Q: What does r2SCAN+rVV10 give for BaEuSi4 (P-3m1, #164)?
A: The mean density of states in a window of roughly ±0.2 eV centred on EF is 0.408 states/eV per atom, the spin polarization around the Fermi energy is 28.74 % and the max. atomic spin moment ms is 6.738 μB.

Task: estimate the DFT-r2SCAN result for Sr2ZrSnO6 (P4/mmm, #123) (remark: doubtful: it includes the strain energy of another functional's geometry).
Answer: formation energy per atom -3.1 eV per atom

Q: What does DFT (LDA) give for CaY2CrO6 (R-3, #148) (under an applied pressure of 12 GPa)?
A: The total magnetic moment per atom is 0.2 Bohr magnetons per atom.

As measured, Sr2InTaO6 (P21/c) has a band gap of 3.84 eV (powder, diffuse reflectance).
Task: estimate the DFT-r2SCAN result for Sr2InTaO6 (I4/m, #87).
Answer: calculated direct gap Eg,dir 4.790 eV

Q: What does DFT-PBEsol give for InGaAl2P4 (P3m1)?
A: The effective mass of electrons is 0.16 m0.

Task: estimate the PET-OMat-S (machine-learned potential) result for ZrTaSi4 (F222).
Answer: formation energy per atom -0.5 eV per atom

Task: estimate the GFN1-xTB (tight binding) result for a sheet of BN (+0.75% biaxial strain in its plane) (remark: without LO-TO splitting).
Answer: highest phonon wavenumber at q = 0 (without LO–TO splitting) 1210 cm-1

Task: estimate the PBE+U result for Sr2FeAs2O8 (C2/m).
Answer: total magnetic moment per atom 0.0 Bohr magnetons per atom

Q: What does DFT-r2SCAN give for Al2Cu (P-3m1, #164)?
A: The mean density of states in a window of roughly ±0.2 eV centred on EF is 0.230 states/eV per atom and the average band velocity magnitude at EF is 10.42 10⁵ m/s.

Q: What does DFT-PBEsol give for Cs2AgGaCl6 (Fm-3m)?
A: The a is 10.14 Å, the ρ is 4.176 g/cm^3 and the mean NN distance is 2.664 Å.

Q: What does GFN1-xTB (tight binding) give for Mo4S6SeTe (Pm, #6) (under an applied pressure of 4 GPa)?
A: The atomic volume is 17 Å³/atom.

Q: What does DFT-r2SCAN give for Pt4S3Se2Te3 (P3m1, #156)?
A: The mean density of states in a window of roughly ±0.4 eV centred on EF is 0.522 states/eV per atom.

Task: estimate the WC result for Hf3Zr5Si8 (Pm).
Answer: mean density of states in a window of roughly ±0.4 eV centred on EF 0.296 states/eV per atom

Task: estimate the DFT-PBE result for a free-standing 2D crystal of ordered Hf0.5Zr0.5Se2 (+1% in-plane biaxial strain).
Answer: strain energy 1.936 meV per atom and mean in-plane 2D stress (positive = tensile) 0.766 N/m

Task: estimate the DFT-r2SCAN result for Sr2RhO4 (I4/mmm) (at 3 GPa).
Answer: total magnetic moment per atom 0.2 Bohr magnetons per atom

Q: What does DFT-PBE give for WGe2 (I4/mmm, #139)?
A: The atomic volume is 15 Å³/atom.

Task: estimate the DFT-PBE result for Li6MnCl8 (Fm-3m, #225).
Answer: max. atomic spin moment ms 4.435 μB

Task: estimate the DFT (LDA) result for Ni4Al2BiSb (Pm) (-0.5% uniaxial strain along [001]).
Answer: atomic volume 14 Å³/atom

Q: What does DFT-PBEsol give for CdTa2O6 (C2/m, #12)?
A: The direction-averaged hole mass mh (harmonic mean) is 1.143 m0.

Task: estimate the DFT-PBE result for a free-standing 2D crystal of Ag2Ga2SeSTe2.
Answer: mean NN distance 2.570 Å, out-of-plane distance between the outermost atoms 3.982 Å, a 3.670 Å, unit-cell parameter b 8.040 Å and average Ag-site bond length (4 nearest neighbors) 2.735 Å

Q: What does DFT-PBEsol give for Ti3GeO8 (P3m1, #156) (-1% biaxial strain parallel to (11-20))?
A: The perpendicular strain ε⊥ along the (11-20) normal is 1.365 %.

Task: estimate the DFT (LDA) result for ordered Sc0.5In0.5N (C2/m, #12) (+1.5% biaxial strain parallel to (001)).
Answer: strain energy 6.626 meV per atom and average in-plane normal stress (+ tensile, − compressive) 6.234 GPa

Task: estimate the revPBE+D3 result for Cd3HgSTe3 (Imm2).
Answer: direction-averaged hole mass mh (harmonic mean) 0.220 m0

Q: What does optB88-vdW give for InBi (P4/nmm, #129) (remark: doubtful)?
A: The mean density of states in a window of roughly ±0.2 eV centred on EF is 0.312 states/eV per atom.